Calculated properties

La8Ni5Al3I3 (P-6m2) by DFT-r2SCAN -> mass per unit volume 5.49 g/cm³, energy above the convex hull of competing phases 22 meV/atom, atomization energy per atom 4.36 eV atom⁻¹, DOS at the Fermi level 0.46 per eV per atom
La$_5$Co$_{19}$ intermetallic (R$\bar{3}$m, No. 166) by DFT-r2SCAN -> mass per unit volume 8.24 g/cm³, energy above the convex hull of competing phases 88 meV/atom, atomization energy per atom 4.50 eV atom⁻¹, DOS at the Fermi level 1.00 per eV per atom
Mn$_2$La$_4$Si$_2$H$_7$ (P4mm, No. 99) by DFT-r2SCAN -> heat of formation -0.7 eV atom⁻¹
TlK$_5$P$_2$S (Imm2, No. 44) by DFT-HSE06 -> calculated band-gap energy 2.1 eV
BaFe$_2$P$_2$ (barium iron phosphide) (I4/mmm, No. 139) by DFT-r2SCAN -> volume per atom 19 Å³/atom; vs lab value: volume = 18.35 Å³/atom (diffraction)
Rb$_2$CaBr$_4$ (rubidium calcium bromide) (I4/mmm, No. 139) by AFQMC on cohesion (with the RPA's size correction) -> E$_{coh}$ (AFQMC) 3.44 eV atom⁻¹, ratio of the correlation contribution to the total cohesive energy 24 %
NaTiCl$_4$ (sodium titanium chloride) (Fmmm, No. 69) by DFT-r2SCAN -> heat of formation -1.9 eV atom⁻¹
Ca$_2$Ni$_3$O$_8$ (calcium nickel oxide) (R$\bar{3}$m, No. 166) by r²SCAN+rVV10 -> volume per atom 11 Å³/atom
K$_2$Be$_2$MnS$_4$ (potassium beryllium manganese sulfide) (C2/c, No. 15) by DFT-r2SCAN -> highest magnetic moment on any atom 3.91 Bohr magnetons, magnetization 0.00 T, FM stabilisation energy against the most favourable competing order -324 meV per magnetic atom
Na2CoCl4 (Pnma) by r²SCAN+U -> heat of formation -1.6 eV atom⁻¹
Sr$_4$MnO$_5$ (strontium manganese oxide) (R3m, No. 160) by r²SCAN+U -> mass per unit volume 4.85 g/cm³, energy above the convex hull of competing phases 71 meV/atom
LiNi$_2$AlO$_4$ (lithium nickel aluminum oxide) (I4/mmm, No. 139) by r²SCAN+U -> volume per atom 9 Å³/atom
Pb$_5$Bi$_2$O$_8$ (lead bismuth oxide) (I4/mmm, No. 139) by r²SCAN+rVV10 -> heat of formation -1.2 eV atom⁻¹
PuPdSn intermetallic (P$\bar{6}$2m, No. 189) by DFT-PBE -> mass per unit volume 11.41 g/cm³, energy above the convex hull of competing phases 17 meV/atom, atomization energy per atom 4.01 eV atom⁻¹, DOS at the Fermi level 2.74 per eV per atom
RbXeF$_5$ (Imm2, No. 44) by DFT-r2SCAN -> magnetic moment per atom 0.0 μB per atom
La$_2$Rh$_2$Bi intermetallic (P6$_3$/mmc, No. 194) by DFT-r2SCAN -> highest magnetic moment on any atom 0.30 Bohr magnetons, magnetization 0.07 T, absolute spin polarisation at the Fermi level 61 %, FM stabilisation energy against the most favourable competing order 3.7 meV per magnetic atom